SCAN predicts that LiPdAl2 (space group Fm-3m) has an average volume per atom of 13.7 A^3/atom. When it is measured, the volume is 13.81 Å³/atom (diffraction).